Simulation summary

Calculations on Ge$_2$SSe (Pmn2$_1$) with rVV10 yield a calculated smallest direct gap of 1.145 eV. As measured, Ge2SSe (alloy, Pnma) has a smallest direct gap of 1.38 eV (polarised absorption and photoreflectance).
Calculations on NiAg2Cu4 (I4mm) with PET-OMat-S (machine-learned potential) (remark: without LO-TO splitting) yield a highest zone-center phonon frequency of 244 cm⁻¹.
With PET-OMat-S (machine-learned potential), we obtain for MoFeCuIn (P4mm) a volume of 15.0 Å³ per atom.
Calculations on θ-CuGa$_2$ (P4/mmm) (-2.25% biaxial strain in the (001) plane, other dimensions held) with vdW-DF-cx yield a lowest optical phonon at the zone centre (negative if imaginary) of 71.11 cm⁻¹.
With PBE+D3(BJ), we obtain for WPBr (P-6m2) (on the lattice of WPI) a density of states within about 0.2 eV of the Fermi level of 0.990 states/eV per atom.
Calculations on CdZnO2 (Cm) with DFT (PBE) (remark: doubtful: it includes the strain energy of another functional's geometry) yield a formation energy of -1.23 eV per atom.
With PET-OMat-S (machine-learned potential), we obtain for SrAgOF (P4/nmm) (at 8 GPa) (remark: without LO-TO splitting) a highest zone-center phonon frequency of 402 cm⁻¹.
With DFT (PBE), we obtain for Mg$_4$SnSiO$_8$ (P2/m) a mean distance from the Mg site to its first shell of neighbours of 2.080 Å.
With DFT-LDA, we obtain for YSc$_6$AlN$_8$ (C2/m) (remark: doubtful: it includes the strain energy of another functional's geometry) a formation energy of -2.18 eV per atom.
With MACE-MPA-0 (machine-learned potential), we obtain for Mn$_2$ZrPbO$_6$ (R3) a volume of 12.8 Å³ per atom.
Calculations on rhombohedral barium titanate (+2.4% biaxial strain in the (0001) plane, other dimensions held) with vdW-DF-cx yield a hole mass (harmonic mean over directions) of 1.364 m_e, an energy relative to the unstrained cell of 15.26 meV/atom and a mean in-plane stress, positive in tension of 7.371 GPa.
Calculations on MoCuCo$_2$ (P4/mmm) (on the lattice of TaCuCo2) with DFT (PBE) yield a net magnetic moment of 0.00 μB per atom.
With DFT (PBE), we obtain for RbVCl3 (P63/mmc) (+0.75% biaxial strain in the (0001) plane) a largest spin moment on one atom of 2.606 μB, an energy relative to the unstrained cell of 0.130 meV/atom and a mean in-plane stress, positive in tension of 0.240 GPa. Experiment gives unstrained RbVCl3 (P63/mmc) an ordered moment of 2.31 μB (for V, extrapolated to 0 K, by neutron scattering).
With SevenNet-l3i5 (machine-learned potential), we obtain for lanthanum oxide (La$_2$O$_3$) (P-4m2) a volume of 18.8 Å³ per atom. As measured, La2O3 (Ia-3) has a volume of 18.62 Å³/atom (diffraction).
Calculations on θ-alumina (C2/m) (+1% biaxial strain in the (001) plane) with DFT (PBE) yield an energy relative to the unstrained cell of 2.330 meV/atom and a mean in-plane stress, positive in tension of 3.846 GPa.
Calculations on LiSrNb$_2$O$_6$ (Cmmm) with MACE-MPA-0 (machine-learned potential) (remark: without LO-TO splitting) yield a highest zone-center phonon frequency of 642 cm⁻¹.
Calculations on MgCdHF3 (Cmcm) (at 12 GPa) with r2SCAN meta-GGA yield a calculated band gap of 5.37 eV.
With PET-OMat-S (machine-learned potential), we obtain for HfTiO4 (P21) (+1.6% biaxial strain in the (001) plane) an energy relative to the unstrained cell of 6.368 meV/atom and a mean in-plane stress, positive in tension of 5.718 GPa.
Calculations on GeSi3C3Sn (P3m1) with LDA (VWN) yield a density of states within about 0.2 eV of the Fermi level of 0.223 states/eV per atom.
With vdW-DF-C09, we obtain for Ba$_2$GaTaN$_4$ (P4mm) a calculated smallest direct gap of 0.677 eV.
With HSEsol, we obtain for SiHfO$_4$ (P4/nbm) a calculated band gap of 5.75 eV. When SiHfO4 (amorphous) is measured, the band gap is 6.0 eV.
With DFT-LDA, we obtain for hcp technetium a volume of 13.7 Å³ per atom. Measurements on it find a volume of 14.30 Å³/atom (diffraction).
With DFT (PBEsol), we obtain for Na$_2$SrCdSb$_2$ (Pmc2$_1$) a density of 4.713 g/cm³, a mean distance to the nearest neighbour of 3.069 Å, a lattice constant a of 4.747 Å, a lattice constant b of 9.080 Å, a lattice constant c of 8.003 Å and a mean distance from the Na site to its first shell of neighbours of 3.598 Å.
Calculations on a sheet of TaReS$_4$ with DFT (PBE) yield an electron affinity of 4.30 eV.
Calculations on MnFeAs2O7 (C2) with PBE+U yield a net magnetic moment of 0.00 μB per atom.
Calculations on SrCaZr2O6 (Imm2) with GW (G₀W₀@PBE) yield a calculated smallest direct gap of 5.368 eV.
With PET-OMat-S (machine-learned potential), we obtain for InGaNAs (Pmm2) a shear modulus (Hill average) of 31.05 GPa and a Young's modulus (Hill average) of 82.50 GPa.
Calculations on InGaP$_2$ (P3m1) with DFT-LDA yield a calculated smallest direct gap of 0.498 eV. Experimentally, Ga0.5In0.5P (alloy, F-43m) has a band gap of 1.9 eV (298 K, direct, random alloy (disordered Ga/In)).
Calculations on Ti3V2CN4 (R3m) with PET-MAD-S 1.6 (machine-learned potential) yield a bulk modulus of 268 GPa.
Calculations on MnFePdNi (P4mm) with DFT-LDA (remark: doubtful: it relaxed to a cell whose proportions differ from the given one's by over 8%) yield a volume of 11.5 Å³ per atom.
Calculations on Hf$_2$Mo$_2$CN$_3$ (P-6m2) (+1.5% uniaxial strain along [11-20]) with DFT (PBEsol) yield a volume of 11.0 Å³ per atom.
Calculations on silver orthoborate (Ag$_3$BO$_3$) (R-3c) with DFT (PBE) yield a mean electron effective mass of 0.58 electron masses.